DFT results

Zn5S3Te2 (R3m, #160); HISS+SOC; calculated E_g: 1.20 eV
Tl2Al2SSe3 (P3m1, #156); r2SCAN; E_form: -0.83 eV per atom
TaBe2 (P6/mmm, #191); MS-B86bl; electronic density of states near the Fermi level (within about 0.2 eV): 0.310 states/eV per atom; avg. Fermi velocity v_F: 5.533 10⁵ m/s
Nb2Li2Se3O (P3m1, #156); r2SCAN (remark: without LO-TO splitting); ω_max(Γ): 485 cm^-1
NaRuF6 (R-3), -0.5% biaxial strain in the (0001) plane; HSE06 (remark: doubtful: it relaxed to a cell whose proportions differ from the given one's by over 8%); V/N: 17.3 A^3/atom
SnHgCu2Se3Te (Cm, #8); PBEsol+D3(BJ); electronic density of states near the Fermi level (within about 0.4 eV): 0.165 states/eV per atom
NiAgC4N4 (Cmcm); mTASK; largest local spin magnetic moment μ_spin: 0.564 Bohr magnetons
CuGaO2 (C2/m, #12); PBEsol (remark: doubtful: it relaxed to a cell whose proportions differ from the given one's by over 8%); B_0: 167 GPa; vs experiment: CuGaO2 (delafossite, R-3m): bulk modulus = 202 GPa (powder)